DFT results

Within Stillinger-Weber (force field), HgCd2SeS2 (Imm2, no. 44) is found to have a volume of 26 A^3/atom.

Within r2SCAN, ZnCuY2As2O2 (P-4m2, no. 115) (+1.6% biaxial strain in the (110) plane) is found to have a density of states within about 0.2 eV of the Fermi energy of 0.174 states/eV per atom, a strain energy per atom of 4.092 meV/atom and an avg. in-plane stress (+ = tension) of 2.355 GPa.

CuFr5O2Te (P4/mmm, no. 123) (-1% biaxial strain in the (110) plane) was studied in PBEsol, where its volume equals 38 A^3/atom.

Pt8Co (I4/mmm, no. 139) (+1.5% biaxial strain in the (001) plane, other dimensions held) was studied in TM, where its net magnetization equals 0.4 μB per atom.

Pt2ZrS2Se4 (P3m1, no. 156) was studied in optB88-vdW (remark: doubtful: it includes the strain energy of another functional's geometry), where its formation enthalpy equals -0.8 eV atom⁻¹.

ordered YSc0.5In0.5N2 (Cmmm, no. 65) (at 5 GPa) was studied in PET-MAD-S 1.6 (machine-learned potential), where its volume equals 13 A^3/atom.

Within HSE12, Co2ZrSb2 (I4/mmm, no. 139) (remark: doubtful: it relaxed to a cell whose proportions differ from the given one's by over 8%) is found to have a volume of 19 A^3/atom.

Experiment gives unstrained Al2CdSe4 (I-4) a band gap of 3.08 eV (13 K, optical energy gap). defect chalcopyrite Al2CdSe4 (on the lattice of MgAl2Se4) was studied in GW (G₀W₀@r2SCAN), where its calculated E_g equals 3.6 eV.

Within r2SCAN, NbRuMo2 (Imm2) is found to have an electron-phonon interaction constant lambda of 0.972 and a 300 K electron mean free path of 3.272 nm.

As measured, TaNO (P21/c) has a band gap of 2.5 eV (approximate value). β-TaNO (P21/c) was studied in HSE06, where its calculated E_g equals 3.1 eV.

Ga3RuSr (I4mm, no. 107) was studied in r2SCAN, where its density of states within about 0.2 eV of the Fermi energy equals 0.522 states/eV per atom, its directionally averaged bare plasma frequency equals 4.274 eV, its in-plane Drude plasma frequency equals 4.589 eV, its ω_p ∥ c equals 3.563 eV, its ρ × λ (directional average) equals 15.32 10⁻¹⁶ Ω m² and its basal-plane resistivity scaling figure of merit (ρ_0λ) equals 12.78 10⁻¹⁶ Ω m².

AlGa2PSb2 (I-4m2, no. 119) was studied in HSE06, where its volume equals 21 A^3/atom.

InAl4SbAs4 (Imm2) (+1.5% biaxial strain in the (001) plane) was studied in PBEsol, where its volume equals 25 A^3/atom.

Within mBEEF, ordered Zr3In0.5Al0.5 (Pm-3, no. 200) is found to have a density of states within about 0.2 eV of the Fermi energy of 1.103 states/eV per atom.

Y2TeH4 (R-3m, no. 166) was studied in MACE-MPA-0 (machine-learned potential) (remark: without LO-TO splitting), where its top zone-centre optical mode equals 1084 1/cm.

Within PBEsol+DMFT, MnGe (P213) (at 10 GPa) is found to have a largest long-lived d-shell local moment in the paramagnetic state of 1.205 μ_B, a highest instantaneous on-site magnetic moment of the d electrons of 2.252 μ_B and a m*/m_band of 2.629.